[revM06] Bi2Se3 in P31c, +2% biaxial strain in the (10-10) plane: calculated bandgap = 2.70 eV; vs experimental value: unstrained Bi2Se3 (rhombohedral tetradymite, R-3m): band gap = 0.22 eV (10 K, luminescence)
[GGA-PBEsol] ordered MgAs0.5P3.5 in P1, no. 1, uniaxial strain ε = -3% along [001]: volume = 19.5 Å³/atom
[HSE06 hybrid DFT] KNa2AgO2 in I4/mmm, no. 139: calculated smallest direct gap = 3.609 eV
[HSE06+D3(BJ)] C10H10Cl4N2Pt in C2/m, no. 12, at 3 GPa: calculated bandgap = 2.14 eV
[GGA-PBEsol] HfGeO4 in Cmmm, -1.2% biaxial strain in the (100) plane: calculated smallest direct gap = 1.551 eV
[MACE-MPA-0 (machine-learned potential)] Cu3Al5 in Pmmm, no. 47: volume = 14.2 Å³/atom
[r2SCAN meta-GGA] YGaCl6 in R-3, on the lattice of BiGaCl6: bulk elastic modulus = 24 GPa
[HISS] CoNi2CuSn4 in P3m1, no. 156: electronic DOS in a window of about ±0.2 eV centered on the Fermi energy = 0.395 states/eV per atom
[GGA-PBEsol] alpha-Al4SiC4, biaxially strained by -2% in the (0001) plane: volume = 10.9 Å³/atom; vs experimental value: unstrained Al4SiC4 (P63mc): volume = 11.20 Å³/atom (298 K, diffraction)
[r2SCAN meta-GGA] Pt4NiGa in Cmmm, no. 65, magnetic moments reversed on every other (110) plane: magnetic moment = 0.00 μ_B/atom
[GGA-PBEsol] KAlSiO4 in I-4, no. 82, (001) in-plane biaxial strain of -1.5%, no out-of-plane cell relaxation: calculated bandgap = 4.85 eV
[MS-PBEl] Hf2Ir3Ni3 in Pmmm, no. 47, biaxially strained by +1.5% in the (010) plane: calculated bandgap = 0.00 eV